compound, space group, system, method, result, experiment
ordered Ge1.5Si1.5N4, C2, "In incorporated on the Si sublattice (InSi) (site 2 of 2), 1-in-6 replacement", DFT (r2SCAN), lattice parameter a 9.598 angstrom; unit-cell parameter b 6.679 angstrom; cell parameter along the c axis 6.777 angstrom; average distance from the dopant site to its 4 nearest neighbors 2.079 angstrom; volume change per atom 4.880 %, -
Mo1 Nb1 Se4, Cm, -, PBE+D3(BJ), lattice parameter a 12.49 angstrom; unit-cell parameter b 3.358 angstrom; cell parameter along the c axis 5.822 angstrom; ρ 6.949 g/cc; average nearest-neighbour interatomic distance 2.546 angstrom; angle between the a and c axes of the conventional cell 98.94 deg, -
Bi1 Sb1 Se1 Te2, P1, -, PBE+D3(BJ), lattice parameter a 4.243 angstrom; unit-cell parameter b 7.330 angstrom; cell parameter along the c axis 10.24 angstrom, -
HfCoNiSi2, I-4m2, "Ga substituting for Si, 1 in 10", DFT (PBEsol), lattice parameter a 3.692 angstrom; cell parameter along the c axis 9.689 angstrom; average distance from the dopant site to its 5 nearest neighbors 2.315 angstrom; volume change per atom 0.673 %, -
fluorite-type PtAl2, Fm-3m, -, DFT (PBE), lattice parameter a 5.945 angstrom, a = 5.922 Å (cubic)
niobium disilicide (NbSi2), P3112, "Zr incorporated on the Nb sublattice (ZrNb), 1-in-9 replacement", DFT (r2SCAN), lattice parameter a 4.812 angstrom; cell parameter along the c axis 6.610 angstrom; average distance from the dopant site to its 10 nearest neighbors 2.753 angstrom; volume change per atom 1.413 %, -
B20 ruthenium monosilicide, -, "Ga incorporated on the Si sublattice (GaSi), 1-in-16 replacement", DFT (r2SCAN), lattice parameter a 4.717 angstrom; average distance from the dopant site to its 13 nearest neighbors 2.732 angstrom; volume change per atom 0.474 %, -
calcium diazenide (CaN2), I4/mmm, -, DFT (PBEsol), lattice parameter a 3.550 angstrom; cell parameter along the c axis 5.911 angstrom; ρ 3.035 g/cc; average nearest-neighbour interatomic distance 1.612 angstrom; minimum atomic pair distance r_min 1.253 angstrom, "a = 3.575, c = 5.984 Å (298 K, powder X-ray diffraction)"